DFT results

La4Ni3O10 (space group Cmce)
functional: DFT-PBE
lattice constant a: 5.412 Å
lattice constant b: 28.109 Å
lattice constant c: 5.534 Å
experimental value: a = 5.413, b = 27.96, c = 5.462 Å (diffraction, on the paper's own axes)

NbN (space group Fm-3m)
functional: SCAN
lattice constant a: 4.404 Å
experimental value: a = 4.41 Å (NaCl type (B1))

YPtSb (space group #216)
functional: DFT-PBE
lattice constant a: 6.620 Å
experimental value: a = 6.532 Å (powder)

orthorhombic LaScO3 (space group Pnma)
functional: r2SCANh
lattice constant a: 5.787 Å
lattice constant b: 8.084 Å
lattice constant c: 5.668 Å
experimental value: a = 5.794, b = 8.095, c = 5.678 Å (295 K, on the paper's own axes)

LuCo₃B₂ (space group #191)
functional: PBE0
lattice constant a: 5.032 Å
lattice constant c: 2.932 Å
experimental value: a = 4.959, c = 3.035 Å (298 K)

Nb₃Se₅Cl₇ (space group #11)
functional: revTPSS
remark: it relaxed far from the starting structure
lattice constant a: 9.395 Å
lattice constant b: 12.648 Å
lattice constant c: 8.894 Å
cell angle β: 116.60 degrees

ErAu (space group #221)
functional: DFT-r2SCAN
lattice constant a: 3.537 Å
experimental value: a = 3.527 Å (diffraction)

LaNiO₂ (space group #123)
functional: HSEsol
lattice constant a: 3.930 Å
lattice constant c: 3.300 Å
experimental value: a = 3.958, c = 3.363 Å (infinite-layer tetragonal, 300 K, powder XRD)

orpiment (As₂S₃) (space group #14)
functional: r2SCAN+rVV10
lattice constant a: 4.280 Å
lattice constant b: 9.634 Å
lattice constant c: 12.196 Å
cell angle β: 110.06 degrees
experimental value: a = 4.22, b = 9.57, c = 11.46 Å (monoclinic layered orpiment, powder XRD, on the paper's own axes)

Mo₂S₃ (space group #11)
functional: PBE0
lattice constant a: 6.106 Å
lattice constant b: 3.164 Å
lattice constant c: 8.648 Å
cell angle β: 102.58 degrees

A-type Ce₂O₃
functional: RPBE
lattice constant a: 3.866 Å
lattice constant c: 6.166 Å
experimental value: a = 3.891, c = 6.059 Å (hexagonal)

Ba₂BiInS₅ (space group #36)
functional: B3LYP
lattice constant a: 4.231 Å
lattice constant b: 18.895 Å
lattice constant c: 13.186 Å
experimental value: a = 4.253, b = 18.252, c = 12.685 Å (293 K, diffraction, on the paper's own axes)

Zr₂InC MAX phase (space group #194)
functional: DFT (LDA)
lattice constant a: 3.308 Å
lattice constant c: 14.781 Å
experimental value: a = 3.349 Å (powder, X-ray diffraction)

K₃Mo₁₀O₃₀ (space group #12)
functional: DFT-PBEsol
lattice constant a: 18.543 Å
lattice constant b: 7.530 Å
lattice constant c: 10.029 Å
cell angle β: 118.91 degrees

LiGaO2 (space group Pna21)
functional: rev-vdW-DF2
lattice constant a: 5.429 Å
lattice constant b: 6.388 Å
lattice constant c: 5.052 Å
experimental value: a = 5.395, b = 6.367, c = 5.005 Å (diffraction, on the paper's own axes)

chalcopyrite ZnSnAs₂
functional: r2SCAN+rVV10
lattice constant a: 5.840 Å
lattice constant c: 11.715 Å
experimental value: a = 5.851, c = 11.703 Å (experimental value quoted from earlier work)